Simulation summary

Q: What does PET-OMat-S (machine-learned potential) give for the point defect Fe_Ni^0 in NiFe [#166] (supercell of 32 atoms, under nickel-rich conditions)?
A: The energy of formation is 0.18 eV.

Q: What does PBE+D3(BJ) give for the CuPt-ordered GaAs0.5Sb0.5(11-20) surface [#160] (6.4 Å thick)?
A: The CBM depth below vacuum is 4.62 eV.

Task: estimate the HSE06@PBE result for the wurtzite GaAs(11-20) surface [#186] (4.1 Å thick).
Answer: computed energy gap 2.44 eV
Measurements on bulk GaAs (zincblende, F-43m) find a band gap of 1.42 eV (300 K, spectroscopic ellipsometry).

Task: estimate the DFT-PBEsol result for the ordered Ge0.25Si0.75(001) surface [#10] (20.3 Å thick hydrogen-passivated film).
Answer: ionisation energy 4.32 eV

Q: What does DFT (LDA) give for the point defect I_S in ordered PdSe1.5S0.5 [#4] (1 in every 4 substituted)?
A: The DOS near EF (about ±0.4 eV) is 0.370 states/eV per atom.

Q: What does DFT-PBE give for the (311) surface of Ru [Fm-3m] (9.2 Å film)?
A: The surface energy is 2.95 J m⁻².

Task: estimate the DFT-PBE result for ZrNbZn2 [#38].
Answer: average volume per atom 17.7 A^3/atom

Task: estimate the rev-vdW-DF2 result for ordered MoSe0.5Te1.5 [#156].
Answer: unit-cell parameter a 3.476 Å

Task: estimate the DFT-PBE result for the (0001) surface of geikielite (MgTiO3) (4.6 Å thick).
Answer: computed energy gap 3.49 eV
When bulk MgTiO3 (R-3) is measured, the band gap is 3.7 eV (298 K).

Q: What does MACE-MPA-0+D3(BJ) (machine-learned potential) give for In3SbAs2 [#36]?
A: The bulk elastic modulus is 51 GPa.

Q: What does RPBE give for ordered Cs0.75Rb0.25O [#5]?
A: The average volume per atom is 28.7 A^3/atom.

Task: estimate the SevenNet-0 (machine-learned potential) result for the SrAg4Sb2(10-10) surface [#166] (4.1 Å thick).
Answer: surface energy 0.65 J m⁻²

Task: estimate the HSE06@PBE result for the point defect Te_Se (site 2 of 2) in WSSe [#187] (1 in every 16 substituted).
Answer: computed width of the largest electronic gap close to EF 1.133 eV and computed HOMO-LUMO energy gap ΔEHL 1.133 eV
As measured, WSSe (P3m1) has an optical gap of 1.84 eV (film, 1 layer, photoluminescence band centre).

Q: What does rev-vdW-DF2 give for a nanosheet of Fe6SSe5 [#6] (2-layer slab) (remark: doubtful)?
A: The work function Φ is 4.69 eV.

Task: estimate the DFT-PBEsol result for SnHf3O8 [#71].
Answer: computed energy gap 2.66 eV

Task: estimate the r2SCAN+rVV10 result for a nanosheet of BiSbSeTe2 [#160] (2-layer slab) (remark: doubtful).
Answer: ionisation energy 4.65 eV

Q: What does DFT (LDA) give for monoclinic InGaO3 [#12] (remark: doubtful: it includes the strain energy of another functional's geometry)?
A: The formation energy per atom is -2.04 eV per atom.

Q: What does DFT-PBEsol give for the point defect C_i^0 in bcc Ta (supercell size: 32 atoms)?
A: The max. displacement of host atoms is 0.395 Å.

Q: What does HSE06@PBE give for ordered In0.5Ga0.5S [#164]?
A: The computed minimum direct band gap is 1.709 eV.

Task: estimate the r2SCAN+rVV10 result for a nanosheet of FeI2 [#164] (4-layer slab).
Answer: total magnetic moment per atom 1.33 μB per atom

Q: What does DFT-PBE give for ordered InAl0.5Ga0.5S3 [#146]?
A: The formation energy per atom is -0.61 eV per atom.

Q: What does DFT-PBEsol give for the point defect Nb_Ta (site 1 of 4) in TaSiC2 [#156] (1 in every 12 substituted)?
A: The unit-cell parameter a is 3.202 Å, the lattice constant c is 21.86 Å, the ⟨dNN⟩ (dopant site, 4-fold coordination) is 2.078 Å and the volume change per atom is -0.011 %.

Task: estimate the PET-MAD-S 1.6+D3(BJ) (machine-learned potential) result for AlVC2 [#160].
Answer: formation energy per atom 0.06 eV per atom

Q: What does MACE-MPA-0 (machine-learned potential) give for the point defect Zn_Al in ordered WAl0.5Ga0.5B [#5] (1 in every 5 substituted)?
A: The energy of substitution is 0.39 eV.

Q: What does RPBE give for the (001) surface of B20 MnSi [P213] (6.8 Å film)?
A: The work function Φ is 4.01 eV.

Q: What does DFT (LDA) give for the (110) surface of clausthalite (PbSe) (4.4 Å thick)?
A: The mean nearest-neighbour (NN) spacing is 2.794 Å, the film thickness measured between the outermost atomic centers is 1.993 Å and the minimum interatomic distance is 2.794 Å.

Q: What does DFT-PBEsol give for the point defect As_S in Y2SSe2 [#187] (ε_biaxial = -1%, strain plane (0001) in the ordered-cell basis, doping level 1/7) (remark: doubtful)?
A: The total magnetic moment per cell is 0.331 μB and the largest single-site spin moment (m_max) is 0.101 μB.

Q: What does DFT (LDA) give for the point defect Cd_i^0 in Pd5CdAs [#123] (supercell size: 28 atoms)?
A: The DOS near EF (about ±0.4 eV) is 0.297 states/eV per atom.

Task: estimate the DFT-PBE result for the ordered MgS0.5Se0.5(11-20) surface [#156] (10.3 Å thick).
Answer: mean nearest-neighbour (NN) spacing 2.464 Å, film thickness measured between the outermost atomic centers 8.850 Å and minimum interatomic distance 2.364 Å

Task: estimate the RPBE result for MgCo6Si5Ge [#187] (remark: doubtful: it includes the strain energy of another functional's geometry).
Answer: ΔE_mix vs. P6/mmm MgCo6Ge6 and P6/mmm MgCo6Si6 14.02 meV atom⁻¹

Task: estimate the HSE03 result for the point defect In_Sn (next to 4 Sn) in Sn2SiGe3 [#156] (1 in every 12 substituted) (remark: doubtful).
Answer: total magnetic moment per cell 0.492 μB and largest single-site spin moment (m_max) 0.025 μB

Task: estimate the DFT-r2SCAN result for InGaMgO4 [#160].
Answer: computed minimum direct band gap 2.848 eV